[HSE06] MgCdGe2As4 (I-4): calculated direct gap E_g,dir = 1.025 eV
[SevenNet-0 (machine-learned potential)] L12 VPd3, +2.4% isotropic strain within the (111) plane (remark: not the ground state): lowest Γ-point phonon frequency excluding acoustic modes (imaginary reported as negative) = -53.38 cm⁻¹
[r2SCAN+D3(BJ)-ATM] tetragonal MgTiPt2 (P4/mmm, No. 123): cell volume per atom = 15.3 Å3/atom
[PBEsol] tetragonal ordered In0.25Al0.75Sb (I-42m, No. 121): calculated direct gap E_g,dir = 0.980 eV
[r2SCAN] TaIrCuAl (F-43m): elastic stiffness c44 = 99.19 GPa, Poisson's ratio from the Hill-averaged bulk and shear moduli = 0.416
[MACE-MPA-0 (machine-learned potential)] trigonal Lu3As2S (P-3m1, No. 164): incompressibility = 86 GPa
[r2SCAN+D3(BJ)] cubic SrO (Pm-3m, No. 221) (remark: doubtful: it includes the strain energy of another functional's geometry): ΔE relative to the B1 phase = 362.8 meV per atom
[LDA] Cd2Sn2NAs3 (C2): calculated band gap = 0.00 eV
[rVV10] Cu2HgPbS4 (I-42m): cell volume per atom = 23.3 Å3/atom
[HSE06] cubic NaAg3ZrS4 (P-43m, No. 215): calculated band gap = 2.39 eV
[SevenNet-l3i5 (machine-learned potential)] fluorite-type PtAl2: lowest Γ-point phonon frequency excluding acoustic modes (imaginary reported as negative) = 194.5 cm⁻¹
[r2SCAN] orthorhombic BeCd4Se3Te2 (Imm2, No. 44) (remark: doubtful): total (electronic + ionic) dielectric constant = 11.0
[EAM (force field)] W2CuPd3 (Pmm2) (remark: without LO-TO splitting): ω_max(Γ) = 193 cm⁻¹
[HSE06+D3(BJ)] monoclinic Hf2ZrS4Se2 (Cm, No. 8) (remark: without LO-TO splitting): ω_max(Γ) = 328 cm⁻¹
[HSE06] orthorhombic Pd6CuAu2Zn3 (Cmmm, No. 65): average DOS within approximately ±0.4 eV of the Fermi level = 0.193 states/eV per atom
[PBEsol] BaS3 (C2/m): calculated band gap = 0.00 eV [measured: BaS3 (P-421m): band gap 2.6 eV (film, 295 K, optical transmission)]
[r2SCAN+D3(BJ)] tetragonal ordered MgSe0.2Te0.8 (I-4m2, No. 119), same cell size and shape as Mg5STe4 (remark: without LO-TO splitting): ω_max(Γ) = 306 cm⁻¹
[PBEsol] rhombohedral CaMgTe2 (R-3m, No. 166), -2.4% isotropic strain within the (0001) plane: cell volume per atom = 27.5 Å3/atom
[AM05] hexagonal NbNiSi (P63mc, No. 186): average DOS within approximately ±0.2 eV of the Fermi level = 0.622 states/eV per atom
[HSE06] monoclinic InGaSTe2 (Cc, No. 9), -1% isotropic strain within the (001) plane: calculated direct gap E_g,dir = 2.114 eV
[PBEsol] hexagonal CuCNSe (P63mc, No. 186): incompressibility = 48 GPa
[AM05] tetragonal LiLa2CuO2S2 (P-4m2, No. 115): calculated band gap = 2.06 eV
[PET-MAD-S 1.6+D3(BJ) (machine-learned potential)] monoclinic SrBiF5 (C2/c, No. 15): formation enthalpy = -3.37 eV per atom
[r2SCAN] orthorhombic TiCuZnAl (Pmmm, No. 47): formation enthalpy = -0.27 eV per atom